DFT results

Calculations on BaSnO2 (barium tin oxide) [P4mm, tetragonal] with rev-vdW-DF2 yield a formation energy per atom of -2.1 eV atom⁻¹. Calculations on InGaNAs [P3m1] with PET-OMAD-S+D3(BJ) (machine-learned potential) (remark: without LO-TO splitting) yield a maximum zone-center phonon frequency (no LO-TO splitting) of 614 cm-1. Calculations on GaPO4 [I-4, tetragonal] (uniaxially strained by +1.2% along [110]) with LDA yield an energy difference ΔE with respect to the unstrained lattice of 0.163 meV atom⁻¹ and a stress along the uniaxial loading direction (positive for tension) of 0.329 GPa. With PET-MAD-S 1.6 (machine-learned potential), we obtain for B2NP [R3m, rhombohedral] (-0.8% (11-20) biaxial strain) a frequency of the lowest Γ-point optical mode (negative values denote imaginary frequencies) of 305.5 cm-1. Calculations on Ca2SnGeF8 [P4mm, tetragonal] with r²SCAN+rVV10 yield a CBM effective mass of 0.72 mₑ. Calculations on GeTeO4 [Cmmm] with LDA yield a CBM effective mass of 0.88 mₑ. In experiments on PbHfO3 (Pbam), the volume is 14.12 Å³/atom (diffraction). Calculations on cubic PbHfO3 with WC yield an atomic volume of 14 Å3/atom. With PBEsol, we obtain for the Co-V compound CoV2 [Fm-3m, cubic] an average DOS within approximately ±0.2 eV of the Fermi level of 1.761 states/eV per atom and an avg. Fermi velocity v_F of 2.368 10⁵ m/s.